First-principles data

With r2SCAN, we obtain for NaInSi2O6 [C2/c] a mean atomic volume of 12 Å³/atom. When it is measured, the volume is 11.59 Å³/atom (diffraction).
Calculations on a gallium substitutional on gold (Ga$_{\mathrm{Au}}$) in tetragonal Au$_2$Nb$_3$ [I4/mmm] (sublattice concentration 1/10) with SG4 yield a DOS within ~0.4 eV of E$_F$ of 0.602 states/eV per atom.
Calculations on neutral tungsten on the yttrium site (W$_{\mathrm{Y}}$) in rhombohedral WYN$_3$ [R3c] (cell size N$_{atoms}$ = 40) with r2SCAN yield a computed maximum bandgap in the neighbourhood of the Fermi energy of 1.070 eV and a computed gap between the highest occupied and lowest unoccupied levels of 0.000 eV.
Calculations on monoclinic CoTaTe$_2$ [P2$_1$/c] with r2SCAN+D3(BJ) yield an average interlayer spacing of 7.379 Å.
With HSE06, we obtain for a platinum substitutional on tungsten (Pt$_{\mathrm{W}}$) in 2H-tungsten diselenide [P6$_3$/mmc] (dopant: Pt, 12.5%) a computed maximum bandgap in the neighbourhood of the Fermi energy of 0.698 eV and a computed gap between the highest occupied and lowest unoccupied levels of 0.698 eV. As measured, undoped WSe2 (P63/mmc) has a band gap of 1.2 eV (indirect).
With r2SCAN, we obtain for the hexagonal YCaS$_2$ (11-20) surface [P6$_3$/mmc] (7.7 Å thick) a work function φ of 2.5 eV.
Calculations on BiGaO3 [Pnma] with PBEsol yield a compression modulus of 177 GPa.
With PET-OMAD-S (machine-learned potential), we obtain for the neutral antimony self-interstitial (Sb$_{\mathrm{i}}$) in rhombohedral GeSb$_2$Se$_4$ [R3m] (pure-element reservoirs, 28-atom supercell) (remark: doubtful: it includes the strain energy of another functional's geometry) a defect formation energy of 1.5 eV.
With r2SCAN, we obtain for the monoclinic HgRbF$_2$Br (110) surface [P2$_1$/m] (3.9 Å thick) a mean nearest-neighbor separation of 2.312 Å, a separation of the film's two opposite outermost atomic planes of 2.149 Å and a shortest nearest-neighbor distance of 2.102 Å.
Calculations on the (110) surface of Ru4AuAl5 [P4/mmm] (6.4 Å film) with LDA yield a DOS within ~0.2 eV of E$_F$ of 0.790 states/eV per atom.
With PBEsol, we obtain for the orthorhombic ordered W$_{0.5}$Mo$_{0.5}$ (010) surface [Cmme] (8.9 Å thick) a DOS within ~0.2 eV of E$_F$ of 0.800 states/eV per atom.
Calculations on a neutral missing antimony atom (v$_{\mathrm{Sb}}$) (site 5 of 5) in trigonal Ga$_5$InAsSb$_5$ [P3m1] (cell size N$_{atoms}$ = 36) with r2SCAN (remark: doubtful: the moment doesn't fit the electron count, so bands are partly filled on this k-mesh) yield a total spin moment m$_s$ of the cell of 0.556 μB and a maximum spin magnetic moment on a single atom of 0.065 μB.